Computed values

| compound | symmetry | system | method | atomic volume [Å³ per atom] | observed |
|---|---|---|---|---|---|
| scandium(III) oxide | R-3c | -2% uniaxial strain parallel to [1-100] | r²SCAN | 11.6 | unstrained Sc2O3 (Ia-3): volume = 11.80 Å³/atom (diffraction) |
| TiCo2Ni | P4/mmm | - | GGA-PBEsol | 11.1 | - |